Computed values

Ga2B2NAs3 (space group Cm) was studied in PET-OMAD-S (machine-learned potential), where its V/N equals 15.0 A^3/atom.
Within AM05, Sc<sub>2</sub>SiTe (space group R-3m) is found to have a V/N of 22.3 A^3/atom.
SrCd<sub>2</sub>Sn<sub>2</sub> (space group I4/mmm) was studied in DFT (LDA), where its V/N equals 26.6 A^3/atom.
Within DFT-PBEsol, Ga2AlSb3 (space group C2221) is found to have a V/N of 28.8 A^3/atom.
In<sub>6</sub>TeS<sub>12</sub> (space group R-3) was studied in PET-OMat-S (machine-learned potential) (remark: doubtful: it relaxed to a cell whose proportions differ from the given one's by over 8%), where its V/N equals 25.7 A^3/atom.
Within DFT-r2SCAN, CuAlS<sub>2</sub> (copper aluminum sulfide) (space group P6<sub>3</sub>/mmc) is found to have a V/N of 18.5 A^3/atom. Experimentally, CuAlS2 (I-42d) has a volume of 18.57 Å³/atom (diffraction).
YAuNi (space group Imma) was studied in DFT-PBEsol, where its V/N equals 17.5 A^3/atom.
Within MACE-MPA-0 (machine-learned potential), AlIn<sub>2</sub>Se<sub>2</sub>P<sub>2</sub> (space group C2/m) is found to have a V/N of 22.4 A^3/atom.
Ag<sub>2</sub>InGaTe<sub>4</sub> (space group I-4) was studied in r2SCANh, where its V/N equals 32.2 A^3/atom.
Within DFT-r2SCAN, AgMgAlTe<sub>3</sub> (space group Cm) is found to have a V/N of 31.8 A^3/atom.
Within BEEF-vdW, ZrGa (space group P4/mmm) is found to have a V/N of 19.0 A^3/atom. As measured, ZrGa (I41/amd) has a volume of 19.20 Å³/atom (diffraction).
Sc<sub>4</sub>TiVNi<sub>6</sub> (space group C2/m) (under an applied pressure of 5 GPa) was studied in DFT-r2SCAN, where its V/N equals 14.2 A^3/atom.
Within optB88-vdW, HfPd2In (space group Fm-3m) is found to have a V/N of 17.9 A^3/atom.
In<sub>2</sub>CuGa<sub>3</sub>O<sub>6</sub> (space group C2/m) was studied in MACE-MPA-0 (machine-learned potential), where its V/N equals 12.7 A^3/atom.
ReFe<sub>2</sub>Ni (space group P4/mmm) (under an applied pressure of 2.5 GPa) was studied in MACE-MPA-0 (machine-learned potential) (remark: doubtful: it relaxed to a cell whose proportions differ from the given one's by over 8%), where its V/N equals 11.7 A^3/atom.
AlB3P2As2 (space group P3m1) was studied in DFT (LDA), where its V/N equals 14.1 A^3/atom.